DFT results

Ga2S2Te (space group #109), Zn_Ga center, 6.25% Zn-doped by PBEsol+D3(BJ) (remark: doubtful: the moment doesn't fit the electron count, so bands are partly filled on this k-mesh) => net spin moment of the cell 0.506 μB, largest spin moment on one atom 0.247 μB
TiSiGe(001) slab (space group #13), slab thickness = 6.0 Å by DFT-PBEsol => mean distance to the nearest neighbour 2.501 Å, distance between the film's outermost nuclei 5.173 Å, shortest distance between two atoms 2.445 Å
Si2CGe (space group #160), As_Ge center, substitution level 1/7 by SevenNet-l3i5 (machine-learned potential) (remark: doubtful: it relaxed to a cell whose proportions differ from the given one's by over 8%) => substitution energy -0.2 eV
VSiC2 (space group #160), Fe_V center, substitution level 1/7 by DFT-PBEsol => density of states within about 0.4 eV of the Fermi level 0.466 states/eV per atom, spin polarisation near the Fermi level -15.14 %, net spin moment of the cell 1.897 μB, largest spin moment on one atom 1.863 μB
TaNb5N6 (space group Pmm2), O substituting for N (site 4 of 4), 1 in 12 by DFT-PBEsol => lattice constant a 2.930 Å, lattice constant b 8.578 Å, lattice constant c 5.071 Å, mean distance from the doped site to its 6 nearest neighbours 2.233 Å, change in volume per atom 0.127 %
GaSe (space group #187), nanosheet, 4-layer by PBE+D3(BJ) => mean distance to the nearest neighbour 2.461 Å, height between the outermost atoms 28.62 Å, mean spacing of the layers 7.936 Å
ZnAgPt2 (space group #47), H_i⁰ center, biaxially strained by +1% in the (100) plane (tetragonal {100}), cell of 32 atoms by DFT-PBEsol => density of states within about 0.4 eV of the Fermi level 0.343 states/eV per atom
NbTaO5 (space group #6), Va_O⁰ center (next to 1 Nb and 1 Ta), biaxial ε_∥ = +2.4%, (001) plane in the ordered lattice's basis, cell size 28 atoms, μ_i at pure-element values by DFT-PBEsol => formation energy 5.6 eV
wurtzite-derived MgGeN2 by DFT (LDA) => computed widest gap near the Fermi level 2.977 eV, computed gap between filled and empty levels 2.977 eV [measured: MgGeN2 (Pna21): band gap 4.28 eV (film, optical transmittance)]
hcp Y(11-20) slab, slab thickness = 9.0 Å by DFT-PBEsol => mean distance to the nearest neighbour 3.415 Å, distance between the film's outermost nuclei 6.987 Å, shortest distance between two atoms 3.410 Å
ordered Ta0.5Nb0.5P(010) slab (space group #7), slab thickness = 4.7 Å by DFT-PBEsol => surface energy 2.3 J/m²
W2FeB2 (space group Immm), (100) surface, 11.1 Å film by WC (remark: doubtful) => density of states within about 0.2 eV of the Fermi level 0.739 states/eV per atom